{"compound": "calcium indium titanium oxide CaIn2TiO6", "space_group": "R3, no. 146", "system": "at 9 GPa", "method": "DFT (r2SCAN)", "lattice constant a [Å]": 5.381, "lattice constant c [Å]": 14.16, "density [g/cm³]": 5.802, "mean distance to the nearest neighbour [Å]": 2.012, "shortest distance from O to its first shell of neighbours [Å]": 1.918, "longest distance from O to its first shell of neighbours [Å]": 2.199}
{"compound": "SrGeO3", "space_group": "Pm-3m", "system": "at 10 GPa", "method": "DFT (r2SCAN)", "lattice constant a [Å]": 3.744, "density [g/cm³]": 6.586, "mean distance to the nearest neighbour [Å]": 2.027, "mean distance from the Ge site to its 6 nearest neighbours [Å]": 1.872, "experimental value": "SrGeO3 (triclinic, P-1) at ambient pressure: density 4.47 g/cm³ (direct density measurement)"}
{"compound": "ordered Cd0.5Mg0.5Se0.25Te0.75", "space_group": "P3m1, no. 156", "method": "DFT (r2SCAN)", "lattice constant a [Å]": 4.520, "lattice constant c [Å]": 14.77, "density [g/cm³]": 4.673, "mean distance to the nearest neighbour [Å]": 2.747, "shortest distance from Se to its first shell of neighbours [Å]": 2.660, "longest distance from Se to its first shell of neighbours [Å]": 2.682}
{"compound": "ordered LaNiAs0.5P0.5", "space_group": "P-6m2, no. 187", "method": "DFT (r2SCAN)", "lattice constant a [Å]": 4.083, "lattice constant c [Å]": 8.251, "density [g/cm³]": 6.985, "mean distance to the nearest neighbour [Å]": 2.605}
{"compound": "ordered In0.25Al0.75N", "space_group": "P3m1, no. 156", "system": "(0001) biaxial strain, ε = +0.8%", "method": "DFT (r2SCAN)", "lattice constant a [Å]": 3.229, "lattice constant c [Å]": 10.42, "density [g/cm³]": 4.445, "mean distance to the nearest neighbour [Å]": 1.912, "shortest distance from In to its first shell of neighbours [Å]": 2.072, "longest distance from In to its first shell of neighbours [Å]": 2.199}
{"compound": "ordered Sn0.5Ge0.25Si0.25O2", "space_group": "Cmm2, no. 35", "method": "DFT (r2SCAN)", "lattice constant a [Å]": 6.389, "lattice constant b [Å]": 6.405, "lattice constant c [Å]": 5.997, "density [g/cm³]": 6.308, "mean distance to the nearest neighbour [Å]": 1.868}
{"compound": "silver tin gallium fluoride AgSnGaF6", "space_group": "P312, no. 149", "system": "at 5 GPa", "method": "DFT (r2SCAN)", "lattice constant a [Å]": 5.678, "lattice constant c [Å]": 4.504, "density [g/cm³]": 5.419, "mean distance to the nearest neighbour [Å]": 1.995, "shortest distance from Sn to its first shell of neighbours [Å]": 2.362, "longest distance from Sn to its first shell of neighbours [Å]": 2.362}
{"compound": "Pd-Ga compound Pd2Ga3", "space_group": "P-3m1, no. 164", "method": "DFT (r2SCAN)", "lattice constant a [Å]": 4.244, "lattice constant c [Å]": 5.194, "density [g/cm³]": 8.650, "mean distance to the nearest neighbour [Å]": 2.536}
{"compound": "Mg-Ru-Ga compound Mg2RuGa3", "space_group": "R-3m, no. 166", "method": "DFT (r2SCAN)", "lattice constant a [Å]": 5.235, "lattice constant c [Å]": 12.43, "density [g/cm³]": 6.062, "mean distance to the nearest neighbour [Å]": 2.688, "mean distance from Ga to its 12 nearest neighbours [Å]": 2.816}
{"compound": "Y6Pd2LiAg3", "space_group": "I4mm", "method": "DFT (r2SCAN)", "lattice constant a [Å]": 5.064, "lattice constant c [Å]": 21.65, "density [g/cm³]": 6.441, "mean distance to the nearest neighbour [Å]": 3.051}
{"compound": "Sc-Rh-Ni compound ScRhNi2", "space_group": "P4/mmm, no. 123", "method": "DFT (r2SCAN)", "lattice constant a [Å]": 3.722, "lattice constant c [Å]": 3.845, "density [g/cm³]": 8.270, "mean distance to the nearest neighbour [Å]": 2.632, "mean distance from Sc to its 12 nearest neighbours [Å]": 2.661}
{"compound": "BrClF4HfK2", "space_group": "Cm, no. 8", "method": "DFT (r2SCAN)", "remark": "doubtful: two programs disagree under PBEsol", "lattice constant a [Å]": 12.52}
{"compound": "CaMg2Sb2", "space_group": "P-3m1", "system": "at 8 GPa", "method": "DFT (PBEsol)", "lattice constant a [Å]": 4.458, "lattice constant c [Å]": 7.029, "density [g/cm³]": 4.561, "mean distance to the nearest neighbour [Å]": 2.802, "shortest distance from Mg to its first shell of neighbours [Å]": 2.739, "longest distance from Mg to its first shell of neighbours [Å]": 2.804, "experimental value": "CaMg2Sb2 (Al2CaSi2 type, P-3m1) at ambient pressure: density 3.95 g/cm³ (direct density measurement); CaMg2Sb2 (P-3m1) at ambient pressure: a = 4.649, c = 7.561 Å (polycrystal, powder X-ray diffraction)"}
{"compound": "ordered Hg0.5Cd0.5S", "space_group": "Cm, no. 8", "method": "DFT (r2SCAN)", "lattice constant a [Å]": 13.85, "lattice constant b [Å]": 4.179, "lattice constant c [Å]": 7.217, "density [g/cm³]": 6.091, "mean distance to the nearest neighbour [Å]": 2.549, "β of the conventional cell [°]": 100.1}
{"compound": "barium zinc germanide BaZnGe", "space_group": "P63/mmc, no. 194", "system": "(0001) biaxial strain, ε = +0.8%", "method": "DFT (r2SCAN)", "lattice constant a [Å]": 4.459, "lattice constant c [Å]": 9.724, "density [g/cm³]": 5.461, "mean distance to the nearest neighbour [Å]": 2.897, "shortest distance from Zn to its first shell of neighbours [Å]": 2.575, "longest distance from Zn to its first shell of neighbours [Å]": 2.575, "experimental value": "unstrained BaZnGe (P63/mmc): a = 4.47, c = 9.62 Å (XRD)"}
{"compound": "barium gold oxide Ba5Au2O8", "space_group": "I4/mmm, no. 139", "method": "DFT (r2SCAN)", "lattice constant a [Å]": 8.662, "lattice constant c [Å]": 7.010, "density [g/cm³]": 7.631, "mean distance to the nearest neighbour [Å]": 2.269}
{"compound": "ordered Na0.5Li0.5InTe2", "space_group": "I-4, no. 82", "method": "DFT (r2SCAN)", "lattice constant a [Å]": 6.808, "lattice constant c [Å]": 12.46, "density [g/cm³]": 4.429, "mean distance to the nearest neighbour [Å]": 2.836}
{"compound": "nickel tin arsenide Ni6SnAs", "space_group": "P4/mmm, no. 123", "method": "DFT (r2SCAN)", "lattice constant a [Å]": 3.624, "lattice constant c [Å]": 7.218, "density [g/cm³]": 9.559, "mean distance to the nearest neighbour [Å]": 2.508}
{"compound": "ordered In0.75Al0.25Sb0.5As0.5", "space_group": "C2, no. 5", "system": "at 2 GPa", "method": "hybrid DFT (HSE06)", "lattice constant a [Å]": 13.67, "lattice constant b [Å]": 6.160, "lattice constant c [Å]": 6.153, "density [g/cm³]": 5.468, "mean distance to the nearest neighbour [Å]": 2.566, "shortest distance from As to its first shell of neighbours [Å]": 2.454}
{"compound": "Sc-Ni-Zn compound Sc2Ni2Zn", "space_group": "Immm, no. 71", "method": "DFT (r2SCAN)", "lattice constant a [Å]": 4.077, "lattice constant b [Å]": 5.141, "lattice constant c [Å]": 7.466, "density [g/cm³]": 5.787, "mean distance to the nearest neighbour [Å]": 2.479}
{"compound": "BaSrZnMoO6", "space_group": "F-43m", "method": "DFT (r2SCAN)", "lattice constant a [Å]": 8.023, "density [g/cm³]": 6.203, "mean distance to the nearest neighbour [Å]": 2.119}
{"compound": "lanthanum osmium silicide LaOsSi3", "space_group": "I4mm, no. 107", "method": "DFT (r2SCAN)", "lattice constant a [Å]": 4.283, "lattice constant c [Å]": 10.01, "density [g/cm³]": 7.479, "mean distance to the nearest neighbour [Å]": 2.522}
{"compound": "scandium niobium germanide ScNbGe", "space_group": "P4/nmm, no. 129", "method": "DFT (r2SCAN)", "lattice constant a [Å]": 3.919, "lattice constant c [Å]": 7.417, "density [g/cm³]": 6.138, "mean distance to the nearest neighbour [Å]": 2.797, "mean distance from Ge to its 9 nearest neighbours [Å]": 2.814}
{"compound": "barium strontium titanium sulfide BaSrTiS4", "space_group": "P21/m, no. 11", "method": "DFT (r2SCAN)", "lattice constant a [Å]": 6.869, "lattice constant b [Å]": 6.786, "lattice constant c [Å]": 8.666, "density [g/cm³]": 3.473, "mean distance to the nearest neighbour [Å]": 2.489, "β of the conventional cell [°]": 108.3}